- CaZn3SeTe3 (R3m), (0001) biaxial strain, ε∥ = +1.6%, ε⊥ = 0: r²SCAN calculated direct gap Eg,dir 1.706 eV
- Al2O3 (P63/mmc): SCAN+rVV10 calculated direct gap Eg,dir 5.235 eV; vs measured: Al2O3 (R-3c): band gap 9.0 eV
- CuAlSnSe4 (I-4), (001) in-plane biaxial strain of +1%: HSE calculated direct gap Eg,dir 1.810 eV, elastic strain energy 0.651 meV/atom, mean in-plane stress (negative in compression) 0.416 GPa
- stannite Cu2ZnGeS4 (I-42m), (001) in-plane biaxial strain of -1.5%: M05-2X calculated direct gap Eg,dir 4.550 eV; vs measured: unstrained Cu2ZnGeS4 (stannite, I-42m): band gap 2.25 eV (300 K, direct)
- Li2TlAsI6 (R-3), +2% uniaxial strain along [0001]: HSE calculated direct gap Eg,dir 2.776 eV
- cubic antiperovskite Ca3GeO (Pm-3m), +0.75% uniaxial strain along [001]: BEEF-vdW (remark: doubtful: the gap is so narrow that the bands may be crossed or inverted) calculated direct gap Eg,dir 0.019 eV; vs measured: unstrained Ca3GeO (Imma): band gap 0.8 eV (powder, diffuse reflectance)
- beta-BeO: evGW0@PBEsol calculated direct gap Eg,dir 10.29 eV; vs measured: BeO (P63mc): band gap 10.6 eV
- Ta2O5 (Pbam): r²SCAN0 calculated direct gap Eg,dir 5.555 eV; vs measured: Ta2O5 (Amm2): band gap 4.0 eV (powder, diffuse reflectance)
- LiSrAs (P4/nmm), at the lattice parameters of LiSrP: HISS+SOC calculated direct gap Eg,dir 1.454 eV
- NaAgTe (Cmme): LDA calculated direct gap Eg,dir 1.520 eV
- Bi4O7 (P-1), (001) in-plane biaxial strain of -1%: HSE12+SOC calculated direct gap Eg,dir 2.587 eV; vs measured: unstrained Bi4O7 (P-1): band gap 1.82 eV (powder, UV-vis diffuse reflectance)
- CdInGaTe2S2 (P1): r²SCAN calculated direct gap Eg,dir 1.516 eV